First-principles data

## Co₂Ag₂Ru (space group I4mm, No. 107)
PET-OMat-S (machine-learned potential) results
remark: without LO-TO splitting
highest phonon wavenumber at q = 0 (without LO–TO splitting): 212 cm-1

## arsenic trichloride (space group R-3, No. 148), under 1.5 GPa
r2SCAN+D3(BJ) results
remark: without LO-TO splitting
highest phonon wavenumber at q = 0 (without LO–TO splitting): 392 cm-1

## ScTiNb₂Si₂ (space group Ima2, No. 46)
SevenNet-0 (machine-learned potential) results
remark: doubtful: it relaxed to a cell whose proportions differ from the given one's by over 8%; without LO-TO splitting
highest phonon wavenumber at q = 0 (without LO–TO splitting): 339 cm-1

## BaEr2MnO5 (space group Immm)
rigid-ion Morse (force field) results
remark: without LO-TO splitting
highest phonon wavenumber at q = 0 (without LO–TO splitting): 803 cm-1

## Y₃HfO (space group Pm-3m, No. 221)
SevenNet-l3i5 (machine-learned potential) results
remark: without LO-TO splitting
highest phonon wavenumber at q = 0 (without LO–TO splitting): 261 cm-1

## MgMn₂SSe₂ (space group Imm2, No. 44)
PBEsol results
remark: not the ground state; without LO-TO splitting
highest phonon wavenumber at q = 0 (without LO–TO splitting): 323 cm-1

## Pt₃Ag₂Cu₂ (space group C2/m, No. 12)
PET-OMat-S (machine-learned potential) results
remark: without LO-TO splitting
highest phonon wavenumber at q = 0 (without LO–TO splitting): 185 cm-1

## BaAg₂TlSe₄ (space group I-42m, No. 121)
HSE06 results
remark: without LO-TO splitting
highest phonon wavenumber at q = 0 (without LO–TO splitting): 182 cm-1

## Na₆H₄ClF (space group C2/m, No. 12)
PET-MAD-S 1.6 (machine-learned potential) results
remark: without LO-TO splitting
highest phonon wavenumber at q = 0 (without LO–TO splitting): 849 cm-1

## Cd₆S₄SeTe (space group P3m1, No. 156)
Stillinger-Weber (force field) results
remark: without LO-TO splitting
highest phonon wavenumber at q = 0 (without LO–TO splitting): 369 cm-1

## Mg4PdHg2 (space group R-3m)
BEEF-vdW results
remark: without LO-TO splitting
highest phonon wavenumber at q = 0 (without LO–TO splitting): 228 cm-1

## Co₃Pd₂Ni₃ (space group P3m1, No. 156)
EAM (force field) results
remark: without LO-TO splitting
highest phonon wavenumber at q = 0 (without LO–TO splitting): 298 cm-1

## GaB5N4P2 (space group P-6m2)
rVV10 results
remark: without LO-TO splitting
highest phonon wavenumber at q = 0 (without LO–TO splitting): 1196 cm-1

## Ti₄NiAg (space group P4/mmm, No. 123)
PET-OMat-S (machine-learned potential) results
remark: without LO-TO splitting
highest phonon wavenumber at q = 0 (without LO–TO splitting): 305 cm-1

## FePt₂Ga (space group P4/mmm, No. 123)
PET-OMat-S (machine-learned potential) results
remark: without LO-TO splitting
highest phonon wavenumber at q = 0 (without LO–TO splitting): 206 cm-1

## rock-salt indium nitride (space group Fm-3m, No. 225)
PET-OMAD-S (machine-learned potential) results
remark: without LO-TO splitting
highest phonon wavenumber at q = 0 (without LO–TO splitting): 296 cm-1
measured: InN (F-43m): highest zone-centre phonon 457 cm⁻¹ (film, Raman scattering)

## Y₂FePt₃Si₄ (space group P-4m2, No. 115)
SevenNet-l3i5 (machine-learned potential) results
remark: without LO-TO splitting
highest phonon wavenumber at q = 0 (without LO–TO splitting): 392 cm-1

## RbBrI₆ (space group R-3m, No. 166)
PBEsol results
remark: without LO-TO splitting
highest phonon wavenumber at q = 0 (without LO–TO splitting): 189 cm-1

## Cd₂ZnS₂Se (space group P3m1, No. 156), under 6 GPa
PBEsol results
remark: without LO-TO splitting
highest phonon wavenumber at q = 0 (without LO–TO splitting): 337 cm-1

## UNiSn₂ (space group P4/nmm, No. 129)
PBEsol results
remark: not the ground state; without LO-TO splitting
highest phonon wavenumber at q = 0 (without LO–TO splitting): 186 cm-1

## chromium monocarbide (space group Fm-3m, No. 225)
PBEsol results
remark: without LO-TO splitting
highest phonon wavenumber at q = 0 (without LO–TO splitting): 492 cm-1

## La₂AsTe (space group P6₃/mmc, No. 194)
HSE06 results
remark: without LO-TO splitting
highest phonon wavenumber at q = 0 (without LO–TO splitting): 177 cm-1

## Mg2Cu2PAs (space group P-6m2)
PET-MAD-S 1.6 (machine-learned potential) results
remark: without LO-TO splitting
highest phonon wavenumber at q = 0 (without LO–TO splitting): 294 cm-1

## Hf2VSn (space group P4/mmm)
PBEsol results
remark: without LO-TO splitting
highest phonon wavenumber at q = 0 (without LO–TO splitting): 208 cm-1